{"compound": "SbGaNAs", "space_group": "P3m1", "method": "r²SCAN", "remark": "doubtful: it includes the strain energy of another functional's geometry", "energy of formation [eV/atom]": 0.26}
{"compound": "scandium yttrium aluminum oxide ScYAl₂O₆", "space_group": "P4/mmm", "method": "PBEsol", "energy of formation [eV/atom]": -3.09}
{"compound": "ordered K₀.₅Na₃.₅B₂O₅", "space_group": "P1", "method": "PBE", "energy of formation [eV/atom]": -2.08}
{"compound": "ordered Sc₀.₆Al₀.₄N", "space_group": "R3̄m", "method": "PET-OMat-S (machine-learned potential)", "energy of formation [eV/atom]": -1.62}
{"compound": "MgZnO2", "space_group": "P3m1", "method": "LDA", "energy of formation [eV/atom]": -2.19}
{"compound": "ordered Hf₀.₅Zr₀.₅O₂", "space_group": "Pmmn", "method": "PBE", "energy of formation [eV/atom]": -3.47}
{"compound": "Sn-Al compound SnAl₂", "space_group": "Pnnm", "method": "PET-OMAD-S (machine-learned potential)", "remark": "doubtful: it relaxed to a cell whose proportions differ from the given one's by over 8%", "energy of formation [eV/atom]": 0.30}
{"compound": "ordered Hf₀.₂₅Zr₀.₇₅SiS", "space_group": "I4mm", "method": "r²SCAN", "energy of formation [eV/atom]": -1.34}
{"compound": "scandium lutetium aluminum oxide ScLuAl₂O₆", "space_group": "P3̄m1", "method": "r²SCAN", "energy of formation [eV/atom]": -3.54}
{"compound": "ilmenite-type ZnSnO₃", "space_group": "R3̄", "method": "PBE", "energy of formation [eV/atom]": -1.48}
{"compound": "Mo-Ga compound Mo₃Ga", "space_group": "Cmmm", "observed": "Mo3Ga (Pm-3n): formation enthalpy -66.4 kJ/mol (powder, high-temperature direct synthesis calorimetry)", "method": "revPBE", "remark": "doubtful: it includes the strain energy of another functional's geometry", "energy of formation [eV/atom]": 0.01}
{"compound": "Ag-Zn-Ga compound Ag₃Zn₃Ga₂", "space_group": "Pmm2", "method": "PBE", "energy of formation [eV/atom]": -0.01}
{"compound": "Sc₂Ge₂S₅", "space_group": "P3̄m1", "method": "vdW-DF-cx", "remark": "doubtful: it includes the strain energy of another functional's geometry", "energy of formation [eV/atom]": -1.37}
{"compound": "Fe-Pt compound FePt₅", "space_group": "P3̄m1", "method": "SevenNet-l3i5 (machine-learned potential)", "energy of formation [eV/atom]": 0.00}
{"compound": "aluminum scandium oxide AlScO₃", "space_group": "Pm3̄m", "method": "r²SCAN", "energy of formation [eV/atom]": -3.15}
{"compound": "zinc-blende SiGe", "space_group": "F-43m", "method": "r2SCAN+rVV10", "remark": "doubtful: it includes the strain energy of another functional's geometry", "energy of formation [eV/atom]": 0.02}
{"compound": "Zn₂SbBr", "space_group": "R3̄m", "method": "PBE", "energy of formation [eV/atom]": -0.15}
{"compound": "cobalt gold silicide CoAu₆Si", "space_group": "P4/mmm", "method": "LDA", "energy of formation [eV/atom]": 0.20}
{"compound": "BaSrNBr", "space_group": "R3m", "method": "PBE", "energy of formation [eV/atom]": -1.33}
{"compound": "ZnLa2O4", "space_group": "I4/mmm", "method": "MACE-MPA-0+D3(BJ) (machine-learned potential)", "energy of formation [eV/atom]": -2.99}
{"compound": "AgGaSSe", "space_group": "P6̄m2", "method": "rVV10", "energy of formation [eV/atom]": -0.14}
{"compound": "tin zinc oxide SnZnO₂", "space_group": "P4mm", "method": "SevenNet-0+D3(BJ) (machine-learned potential)", "energy of formation [eV/atom]": -1.23}
{"compound": "yttrium scandium aluminum nitride YSc₂AlN₄", "space_group": "Cm", "method": "PET-OMAD-S (machine-learned potential)", "energy of formation [eV/atom]": -1.73}
{"compound": "PbSi3Ge4", "space_group": "Pmm2", "method": "r²SCAN", "energy of formation [eV/atom]": 0.13}
{"compound": "PbSi5Ge6", "space_group": "P3m1", "method": "r²SCAN", "energy of formation [eV/atom]": 0.12}
{"compound": "Ag₅PS₄", "space_group": "Cmc2₁", "method": "PBEsol", "energy of formation [eV/atom]": -0.08}
{"compound": "hafnium tungsten boride HfWB", "space_group": "P3m1", "method": "PBEsol", "energy of formation [eV/atom]": -0.23}
{"compound": "ordered PbHf₀.₅Ti₀.₅O₃", "space_group": "P4mm", "method": "r²SCAN", "energy of formation [eV/atom]": -2.72}
{"compound": "HfSiO₄", "space_group": "I4̄m2", "observed": "HfSiO4 (I41/amd): formation enthalpy -2050 kJ/mol (powder, 298 K, drop solution calorimetry)", "method": "PBEsol", "energy of formation [eV/atom]": -3.06}
{"compound": "ZrHf3Si4", "space_group": "Pm", "method": "LDA", "remark": "doubtful: it includes the strain energy of another functional's geometry", "energy of formation [eV/atom]": -0.92}
{"compound": "Co-Ni-Cu compound Co₂NiCu", "space_group": "I4/mmm", "method": "PBEsol", "energy of formation [eV/atom]": 0.11}
{"compound": "Au3Ag3Sn2", "space_group": "Amm2", "method": "MACE-MPA-0 (machine-learned potential)", "energy of formation [eV/atom]": -0.06}